Task: estimate the GAM result for SbFeO3 (R3c) (remark: not the ground state; doubtful).
Answer: formation energy -1.10 eV per atom

Task: estimate the Stillinger-Weber (force field) result for Zn7HgS6Se2 (P3m1).
Answer: volume 21.2 Å³ per atom

Task: estimate the hybrid DFT (HSE06) result for Sc8Te3Se9 (C2).
Answer: volume 25.6 Å³ per atom

Q: What does SCAN give for V5Ta4 (I4/mmm) (on the lattice of Ta4Nb5)?
A: The density of states within about 0.2 eV of the Fermi level is 1.889 states/eV per atom.

Task: estimate the DFT-PBEsol result for CuAg2GeSe4 (I-4).
Answer: density of states within about 0.2 eV of the Fermi level 0.626 states/eV per atom

Q: What does SCAN give for InSc3Li4Te8 (C2/m)?
A: The calculated band gap is 0.20 eV.

Q: What does SevenNet-l3i5 (machine-learned potential) give for Pt2InYO7 (Imma) (remark: without LO-TO splitting)?
A: The highest zone-center phonon frequency is 612 cm⁻¹.

Q: What does DFT-PBEsol give for RbBrI6 (C2/m) (on the lattice of CsBrI6) (remark: doubtful)?
A: The median energy of the optical transitions is 2.480 eV.

Task: estimate the DFT-PBEsol result for NpNa3O4 (Fmmm).
Answer: net magnetic moment 0.25 μB per atom

Q: What does DFT (r2SCAN) give for NiAg4 (I4/mmm)?
A: The density of states within about 0.2 eV of the Fermi level is 0.470 states/eV per atom.

Q: What does hybrid DFT (HSE06) give for MnSc2Mg2S6 (C2/m)?
A: The calculated band gap is 2.11 eV.

Task: estimate the GAM result for NiPdMn (C2/m) (at 7.5 GPa).
Answer: net magnetic moment 1.61 μB per atom

Q: What does DFT (LDA) give for LiNaH2S2 (Pm) (remark: doubtful: it includes the strain energy of another functional's geometry)?
A: The formation energy is -0.81 eV per atom.

Q: What does hybrid DFT (HSE06) give for WYN3 (Pmc21)?
A: The calculated smallest direct gap is 2.848 eV and the median energy of the optical transitions is 6.147 eV.

In the lab, Co3W (P63/mmc) shows a volume of 11.69 Å³/atom (diffraction).
Task: estimate the PET-OMat-S (machine-learned potential) result for D019 Co3W (P63/mmc).
Answer: volume 11.5 Å³ per atom

Task: estimate the DFT (r2SCAN) result for Bi3Ba2Au8Sb (Pm).
Answer: density of states within about 0.4 eV of the Fermi level 0.276 states/eV per atom